[PET-OMat-S (machine-learned potential)] Ru5Ir in Amm2: bulk modulus = 308 GPa
[PET-MAD-S 1.6+D3(BJ) (machine-learned potential)] C5FeO5 in C2/c, under an applied pressure of 2 GPa: atomic volume = 13 Å3/atom [experiment: C5FeO5 (C2/c) at ambient pressure: volume = 16.01 Å³/atom (diffraction)]
[LC-ωPBE] Au2CdSiS4 in I-42m: calculated direct band gap = 5.973 eV
[HSE06 hybrid DFT] Ta6NiPt in Pm-3: calculated energy band gap = 0.0 eV
[HSE06+D3] C2H6Zn in P21/c (remark: doubtful: two programs disagree under rVV10): length of lattice vector a = 3.979 angstrom, length of lattice vector c = 7.581 angstrom [experiment: a = 7.457 Å (single crystal, 150 K, single-crystal X-ray diffraction, on the paper's own axes)]
[HSE06 hybrid DFT] CsRbAg2Br6 in P4/mmm, P4/mmm order with 67% unlike pairs: DOS near E_F (about ±0.4 eV) = 0.190 states/eV per atom
[r2SCAN meta-GGA] La3B2C2N2 in C2/m, biaxial ε_∥ = +1%, (100) plane: maximum distance from La to its first-shell neighbors = 2.902 angstrom, strain perpendicular to the (100) plane = -0.498 %
[DFT (PBEsol)] Ba2Cd4InSi3 in P-4m2: ΔE_f = -0.3 eV atom⁻¹
[SevenNet-0 (machine-learned potential)] MgHfSi2O7 in C2: atomic volume = 12 Å3/atom
[BLYP+D3(BJ)] Mg2SnSe4 in I-42m: atomic volume = 27 Å3/atom
[DFT (PBEsol)] Na2SeO4 in Cmcm: calculated direct band gap = 3.474 eV
[r2SCAN meta-GGA] AlSn2TaO6 in Fm-3m, using the ScSn2TaO6 cell parameters: average nearest-neighbor distance ⟨d_NN⟩ = 2.190 angstrom, ⟨d⟩ from the Al site to its 6 NNs = 2.017 angstrom
[HSE06 hybrid DFT] CdAl4SbAs3Se in Pm, biaxial ε_∥ = +1.5%, (100) plane: atomic volume = 26 Å3/atom
[WC] TaCu4Al3 in P4/mmm: DOS near E_F (about ±0.2 eV) = 0.243 states/eV per atom
[HSE06 hybrid DFT] delafossite ScCuO2 in R-3m, +4.5% biaxial strain in the (0001) plane, other dimensions held: calculated direct band gap = 3.722 eV, harmonic average of the effective mass of holes over crystal directions = 3.421 m₀, energy difference ΔE with respect to the unstrained lattice = 41.91 meV per atom, half-trace of the in-plane stress tensor (compression negative) = 11.10 GPa [experiment: unstrained ScCuO2 (3-layer polytype, R-3m): optical gap = 3.88 eV (powder, UV-vis absorption spectra)]
[vdW-DF-cx] Ir7Sn in Fm-3m (remark: doubtful): DOS near E_F (about ±0.2 eV) = 0.821 states/eV per atom